First-principles data

Within GGA-PBE, C15 MgZn2 (Fd-3m) is found to have a volume of 16.7 Å^3/atom. Measurements on MgZn2 (P63/mmc) find a volume of 16.23 Å³/atom (diffraction).
ZrTaNb₂N₄ (R3̄m) (at p = 4 GPa) was studied in PET-OMat-S (machine-learned potential), where its volume equals 11.1 Å^3/atom.